With r2SCAN, we obtain for Nb2VTe4 in C2/m a maximum local magnetic moment of 2.31 μ_B, a net magnetization of 0.00 T, a spin polarization ratio at the Fermi energy (absolute value) of 0.00 % and a min(E_non-FM) − EFM of -12 meV per magnetic atom.
With HSE06, we obtain for MnMg6O8 in Cmcm, No. 63 a maximum local magnetic moment of 2.64 μ_B, a net magnetization of 0.00 T and a min(E_non-FM) − EFM of -1 meV per magnetic atom.
With r2SCAN, we obtain for Ru3TiTl4O14 in R-3m, No. 166 a maximum local magnetic moment of 1.16 μ_B, a net magnetization of 0.26 T, a spin polarization ratio at the Fermi energy (absolute value) of 86 % and a min(E_non-FM) − EFM of 25.1 meV per magnetic atom.
Calculations on PtCo in P63/mmc, No. 194 with r2SCAN yield a maximum local magnetic moment of 2.25 μ_B, a net magnetization of 1.07 T, a spin polarization ratio at the Fermi energy (absolute value) of 54 % and a min(E_non-FM) − EFM of 12 meV per magnetic atom. When PtCo (L1_0, P4/mmm) is measured, the saturation magnetisation is 1.01 T. When PtCo (P4/mmm) is measured, the ordered moment is 1.7 μB (for Co, on a powder).
Calculations on Ir5FeLa4 in C2/m, No. 12 with r2SCAN yield a maximum local magnetic moment of 2.98 μ_B, a net magnetization of 0.00 T, a spin polarization ratio at the Fermi energy (absolute value) of 0.00 % and a min(E_non-FM) − EFM of -15 meV per magnetic atom.
With r2SCAN+U, we obtain for MnMg20CuO24 in P2/m, No. 10 a maximum local magnetic moment of 2.64 μ_B, a net magnetization of 0.00 T and a min(E_non-FM) − EFM of -1 meV per magnetic atom.
With r2SCAN+U, we obtain for V3Sr5O13 in P63/m, No. 176 a maximum local magnetic moment of 0.89 μ_B, a net magnetization of 0.00 T and a min(E_non-FM) − EFM of -5 meV per magnetic atom.
With r2SCAN, we obtain for Ru3Ba6O14 in P3, No. 143 a maximum local magnetic moment of 1.55 μ_B, a net magnetization of 0.00 T, a spin polarization ratio at the Fermi energy (absolute value) of 100 % and a min(E_non-FM) − EFM of -6 meV per magnetic atom.
With r2SCAN, we obtain for V7TaTi6S26 in P-3, No. 147 a maximum local magnetic moment of 1.82 μ_B, a net magnetization of 0.00 T and a min(E_non-FM) − EFM of -4 meV per magnetic atom.
With r2SCAN, we obtain for Ir4PbBa3K8O16 in Fmm2, No. 42 a maximum local magnetic moment of 1.13 μ_B, a net magnetization of 0.00 T and a min(E_non-FM) − EFM of -5 meV per magnetic atom.
Calculations on TaCa4O4 in P4/nmm, No. 129 with r2SCAN (remark: the magnetic order is undecided) yield a maximum local magnetic moment of 0.05 μ_B, a net magnetization of 0.02 T and a spin polarization ratio at the Fermi energy (absolute value) of 6 %.
Calculations on Ir2FeW in Cmcm, No. 63 with r2SCAN yield a maximum local magnetic moment of 2.50 μ_B, a net magnetization of 0.00 T, a spin polarization ratio at the Fermi energy (absolute value) of 0.00 % and a min(E_non-FM) − EFM of -128 meV per magnetic atom.